formula & space group & system & theory & remark & result & experiment \\
\hline
Cu$_2$NiIr$_3$ & P4mm & - & revTPSS & - & density of states within about 0.2 eV of the Fermi energy 0.960 states/eV per atom & - \\
NiAs-type scandium monotelluride & - & uniaxial strain ∥ [11$\bar{2}$0]: -2.4% & MS2 & - & density of states within about 0.2 eV of the Fermi energy 0.770 states/eV per atom; average v$_F$ 3.348 10⁵ m/s; uniaxial stress (tension positive) -1.527 GPa & - \\
Au$_8$Ge & I4/mmm & - & vdW-DF3-opt1 & doubtful & density of states within about 0.2 eV of the Fermi energy 0.319 states/eV per atom & - \\
PbCuLa & P6$_3$mc & -0.75% (10$\bar{1}$0) biaxial strain & HSE06 & - & density of states within about 0.2 eV of the Fermi energy 0.138 states/eV per atom; ΔE vs. the undeformed cell 1.042 meV/atom; mean in-plane stress σ$_∥$ (positive = tensile) -0.870 GPa & - \\
ZnSbAs & P3m1 & -1.5% biaxial strain in the (0001) plane & PBEsol & - & density of states within about 0.2 eV of the Fermi energy 0.360 states/eV per atom; average v$_F$ 9.805 10⁵ m/s; ΔE vs. the undeformed cell 2.955 meV/atom; mean in-plane stress σ$_∥$ (positive = tensile) -1.496 GPa & - \\
Pt$_4$Ru$_5$ & I4/mmm & uniaxial strain ∥ [110]: +2% & PBEsol & - & density of states within about 0.2 eV of the Fermi energy 0.879 states/eV per atom; ΔE vs. the undeformed cell 6.435 meV/atom; uniaxial stress (tension positive) 7.319 GPa & - \\
PdCaSi$_2$Ge & I4mm & cell parameters taken from CaPdGa$_2$Ge & optB88-vdW & - & density of states within about 0.2 eV of the Fermi energy 0.231 states/eV per atom & - \\
Sc2TeS & R3m & +1% biaxial strain in the (10-10) plane & LDA & doubtful: the k-mesh, or the interpolation on it, may be too coarse & density of states within about 0.2 eV of the Fermi energy 0.249 states/eV per atom; average v$_F$ 2.673 10⁵ m/s & - \\
InCo$_4$Pt & P$\bar{6}$m2 & - & OFR2 & - & density of states within about 0.2 eV of the Fermi energy 1.236 states/eV per atom; spin polarization ratio near the Fermi energy -68.14 %; highest spin moment of any atom 1.750 μB & - \\
Ag3In5 & Pmmm & - & r2SCAN+SOC & - & density of states within about 0.2 eV of the Fermi energy 0.330 states/eV per atom & - \\
Sn$_4$SiC$_3$ & P$\bar{6}$m2 & - & r2SCAN+rVV10 & doubtful & density of states within about 0.2 eV of the Fermi energy 0.333 states/eV per atom & - \\
VW$_2$S$_3$Se$_3$ & Cm & +3% biaxial strain in (100), no Poisson relaxation & rev-vdW-DF2 & - & density of states within about 0.2 eV of the Fermi energy 0.391 states/eV per atom; ΔE vs. the undeformed cell 14.13 meV/atom; mean in-plane stress σ$_∥$ (positive = tensile) 3.831 GPa & - \\
InSn$_2$AgTe$_4$ & P2/m & +3% biaxial strain in (100), no Poisson relaxation & HSE06 & - & density of states within about 0.2 eV of the Fermi energy 0.328 states/eV per atom & - \\
CsRbNbCl4Br2 & I-4m2 & -1.5% uniaxial strain along [001] & r2SCAN-L & - & density of states within about 0.2 eV of the Fermi energy 1.274 states/eV per atom & - \\
L12 GaPt$_3$ & - & [110], [001] shear strain component = +4.5% & PBEsol & - & density of states within about 0.2 eV of the Fermi energy 0.646 states/eV per atom; average v$_F$ 3.551 10⁵ m/s; ΔE vs. the undeformed cell 10.40 meV/atom; τ 5.022 GPa & - \\
RuMnI$_6$ & C2/m & - & mBEEF & - & density of states within about 0.2 eV of the Fermi energy 0.460 states/eV per atom; spin polarization ratio near the Fermi energy 6.89 %; highest spin moment of any atom 4.350 μB & - \\
Mn$_2$CaP$_2$ & I4/mmm & -0.5% (001) biaxial strain & PBEsol & - & density of states within about 0.2 eV of the Fermi energy 0.708 states/eV per atom; spin polarization ratio near the Fermi energy -38.69 %; highest spin moment of any atom 1.094 μB; magnetocrystalline anisotropy energy (positive for an easy axis) 0.054 meV/atom; MCA energy density (+ easy axis, − easy plane) 0.602 MJ/m³; μ$_{orb}$ of the most magnetic element 0.011 μB & Mn2CaP2 (P-3m1): ordered moment 4.2 μB (for Mn, give or take 0.5, at a low temperature, by neutron diffraction, on a single crystal) \\
rhombohedral ErCsSe2 & R-3m & - & r2SCAN+SOC & - & density of states within about 0.2 eV of the Fermi energy 0.616 states/eV per atom; highest spin moment of any atom 2.734 μB; maximum absolute site-resolved orbital moment m$_{orb}$ 2.376 μB & - \\
Al$_2$PtFe & P4/mmm & - & PBEsol & - & density of states within about 0.2 eV of the Fermi energy 0.252 states/eV per atom; average v$_F$ 5.107 10⁵ m/s; G$_H$ 93.74 GPa; Hill Young's modulus E$_H$ 243.4 GPa; elastic stiffness coefficient c$_{11}$ 268.8 GPa; elastic stiffness coefficient c$_{12}$ 177.4 GPa & - \\
Al$_4$NiTi & F222 & - & LDA & - & density of states within about 0.2 eV of the Fermi energy 0.791 states/eV per atom & - \\
NiAs-type BeTe & P63/mmc & - & MGGAC & - & density of states within about 0.2 eV of the Fermi energy 0.088 states/eV per atom & - \\
trigonal TiK2N2 & P-3m1, No. 164 & -1.2% biaxial strain in the (0001) plane & r²SCAN & - & density of states within about 0.2 eV of the Fermi energy 0.438 states/eV per atom; ΔE vs. the undeformed cell 3.199 meV/atom; mean in-plane stress σ$_∥$ (positive = tensile) -2.325 GPa & - \\
Al$_2$NiRu$_4$Ta & R$\bar{3}$m & - & HSE06 & - & density of states within about 0.2 eV of the Fermi energy 0.307 states/eV per atom & - \\
AlZnCoBa & R3m & - & OFR2 & - & density of states within about 0.2 eV of the Fermi energy 0.777 states/eV per atom; average v$_F$ 3.185 10⁵ m/s & - \\
Sn$_2$InNi$_4$Sb & I4/mmm & - & SOGGA11 & - & density of states within about 0.2 eV of the Fermi energy 0.713 states/eV per atom & - \\
Bi$_2$Sc$_2$TeSe & P4mm & +2% (100) biaxial strain & MS1 & - & density of states within about 0.2 eV of the Fermi energy 0.122 states/eV per atom & - \\
C15 uranium dialuminide & - & uniaxial strain ∥ [001]: +1% & TM & - & density of states within about 0.2 eV of the Fermi energy 1.645 states/eV per atom; spin polarization ratio near the Fermi energy 40.91 %; highest spin moment of any atom 2.251 μB; ΔE vs. the undeformed cell 1.126 meV/atom; uniaxial stress (tension positive) 1.962 GPa & - \\
MnNb$_2$ & I4/mmm & - & TPSS & - & density of states within about 0.2 eV of the Fermi energy 0.527 states/eV per atom; average v$_F$ 5.642 10⁵ m/s & - \\
CoOsCaC$_2$ & I$\bar{4}$m2 & - & PBEsol+SOC & - & density of states within about 0.2 eV of the Fermi energy 0.435 states/eV per atom & - \\
BiSn$_2$Au & R$\bar{3}$m & - & PBEsol & - & density of states within about 0.2 eV of the Fermi energy 0.492 states/eV per atom; average v$_F$ 8.896 10⁵ m/s; total energy with respect to the P21/m structure 85.57 meV/atom & - \\
W2Pd3Pt3 & C222 & - & MGGAC & - & density of states within about 0.2 eV of the Fermi energy 0.619 states/eV per atom & - \\
ZrTiSe3Te & Cm & -1% biaxial strain in the (100) plane & rev-vdW-DF2 & - & density of states within about 0.2 eV of the Fermi energy 0.269 states/eV per atom; ΔE vs. the undeformed cell 1.861 meV/atom; mean in-plane stress σ$_∥$ (positive = tensile) -1.136 GPa & - \\